Simulation summary

- zinc-blende BP [F-43m]: DFT (PBE) mean atomic volume 11.7 Å^3/atom; vs observed: volume = 11.68 Å³/atom (diffraction)
- tetragonal indium gallium nitride In2GaN3 [I-4m2]: PET-OMAD-S (machine-learned potential) elastic constant C44 85.18 GPa, ν_VRH 0.313, empirically estimated Vickers hardness 9.307 GPa, longitudinal sound velocity vl (polycrystalline) 5.804 km s⁻¹, S-wave velocity of the polycrystalline material 3.027 km s⁻¹, θD^el 417.9 K
- InBPSb [R3m], +1.5% biaxial strain in the (0001) plane: r2SCAN+rVV10 mean atomic volume 22.3 Å^3/atom
- trigonal Al3NP2 [P3m1], +0.8% (11-20) biaxial strain: r2SCAN meta-GGA E_strain 1.445 meV/atom, average in-plane normal stress (+ tensile, − compressive) 1.749 GPa
- trigonal scandium carbide Sc2C [P-3m1], lattice parameters set to Ta2C values: DFT (PBE) calculated energy gap 0.00 eV
- orthorhombic niobium phosphide NbP [Cmcm]: RPBE E_form -0.73 eV atom⁻¹
- cubic NbC, at 6 gigapascals: DFT (PBEsol) mean atomic volume 10.8 Å^3/atom; vs observed: NbC (Fm-3m) at ambient pressure: volume = 11.16 Å³/atom (diffraction)
- omega-Ti, -0.5% (0001) biaxial strain: DFT (PBEsol) calculated energy gap 0.00 eV; vs observed: unstrained Ti (P63/mmc): band gap = 0 eV (a metal, no gap)